We ran r²SCAN+U, scaled to measurement on ilmenite MgSnO₃ and found that its Mn²⁺ luminescence energy from r2SCAN+U is 1.93 eV.
When Hf₃C₂S(0001) (P6₃/mmc, hexagonal) is calculated with r2SCAN, the surface energy per unit area is 1.54 J/m².
When K₄H(OH)₃ (R3m, rhombohedral) is calculated with HSE06, the theoretical energy band gap is 5.33 eV.
When the (10-11) surface of Ba2AgAsSe (P63/mmc) is calculated with r²SCAN+rVV10 (remark: may be polar), the surface energy per unit area is 0.83 J/m².
When Zr₂InC MAX phase (P6₃/mmc, hexagonal) is calculated with r2SCAN, the heat of formation is -0.83 eV atom⁻¹.
When Ga2SiO5 (C2/m) is calculated with HSE06, the atomic volume is 12.0 A^3/atom.
We ran r2SCAN on Be2Si2SbAs3 (Pmma) and found that its density is 4.31 g/cm³, its energy above the convex hull of competing phases is 51 meV/atom and its cohesive energy (E_coh) is 3.68 eV atom⁻¹.
When Re₂GaGe₂ (I4/mmm, tetragonal) is calculated with optB86b-vdW, the net magnetization is 0.00 μB per atom.
We ran r²SCAN+rVV10 on Pb2(BF4)F3 (P-1) and found that its G is 11 GPa and its Young's modulus is 31 GPa.
Measurements on La (P63/mmc) find a volume of 37.42 Å³/atom (diffraction). When La (Fm-3m, cubic) is calculated with PBEsol, the atomic volume is 34.5 A^3/atom.
We ran r2SCAN on a neutral B vacancy in Nd₆Y₆B₅I₄₉ (C2, monoclinic) (remark: 4f moments left out) and found that its change in net spin moment caused by a single vacancy is 1 Bohr magnetons.
When a neutral Ba vacancy in BaIrAs₂ (C2/m, monoclinic) (Ba-rich) is calculated with r2SCAN, the formation energy E_f is 4.23 eV.
When Zr₂CuBi₃ (P-4m2, tetragonal) is calculated with r²SCAN+rVV10, the heat of formation is -0.27 eV atom⁻¹.
When LaRh₂P₂ (I4/mmm, tetragonal) is calculated with r2SCAN (remark: the magnetic order is undecided), the net magnetization is 0.00 μB per atom.
We ran r²SCAN+rVV10 on OsIr₂(103) (I4/mmm, tetragonal) and found that its surface energy per unit area is 3.18 J/m².
We ran r2SCAN on Li₂Al₂TiSi₃O₁₂ (P2₁, monoclinic) and found that its atomic volume is 10.7 A^3/atom.
When CaCoO₂ (R-3m, rhombohedral) is calculated with r2SCAN, the maximum on-site magnetic moment is 2.59 Bohr magnetons, the net magnetization is 0.00 T and the FM stabilisation energy against the most favourable competing order is -1 meV per magnetic atom.
We ran r2SCAN on Zr₃Ti₄N₈ (R-3m, rhombohedral) and found that its heat of formation is -1.83 eV atom⁻¹.
Measurements on AgO (P21/c) find a density of 7.5 g/cm³ (298 K). When AgO (P2₁/c, monoclinic) is calculated with r2SCAN, the density is 7.60 g/cm³, the energy above the convex hull of competing phases is -36 meV/atom and the cohesive energy (E_coh) is 3.01 eV atom⁻¹.
We ran r2SCAN on TiTa₂CO₂(010) (Amm2, orthorhombic) and found that its surface energy per unit area is 2.09 J/m².
Experiment gives WTe2 (Pmn21) a formation enthalpy of -38 kJ/mol (single crystal, 298.15 K, fluorine combustion calorimetry). We ran r²SCAN+D4 on WTe₂ (P-62c, hexagonal) and found that its heat of formation is -0.07 eV atom⁻¹.
When ilmenite-type CuVO3 (R-3) is calculated with r2SCAN, the heat of formation is -1.92 eV atom⁻¹.
When CuAg₃Au₂ (C2/m, monoclinic) is calculated with r2SCAN, the net magnetization is 0.00 μB per atom.
When Dy₂W₃O₁₂ (R-3c, rhombohedral) is calculated with r2SCAN, the G is 15 GPa and the Young's modulus is 41 GPa.
When SnGeSi2 (I-42d) is calculated with r²SCAN+rVV10, the net magnetization is 0.00 μB per atom.
When Hf₇Al₃B₂₀ (P6/mmm, hexagonal) is calculated with r2SCAN, the density is 9.01 g/cm³, the energy above the convex hull of competing phases is 34 meV/atom, the cohesive energy (E_coh) is 6.70 eV atom⁻¹ and the DOS(E_F) is 0.12 per eV per atom.
We ran r²SCAN+rVV10 on CsCdAs (P-6m2, hexagonal) and found that its G is 18 GPa and its Young's modulus is 45 GPa.
When OsAs2Se (Pnnm) is calculated with r2SCAN, the heat of formation is -0.11 eV atom⁻¹.
When CsIr₂Si₂ (I4/mmm, tetragonal) (no spin) is calculated with r²SCAN+rVV10, the atomic volume is 23.7 A^3/atom.
We ran r²SCAN+U on Ni₂V₂O₇ (P2₁/c, monoclinic) (remark: the magnetic order is undecided) and found that its net magnetization is 0.00 μB per atom.
When Sr3TeO6 (P-1) is measured, the volume is 14.36 Å³/atom (296 K, diffraction). When Sr3TeO6 (P21/c) is calculated with r²SCANh, the atomic volume is 14.8 A^3/atom.
We ran r²SCAN+rVV10 on IrPdAs₄ (P2₁/c, monoclinic) and found that its atomic volume is 17.8 A^3/atom.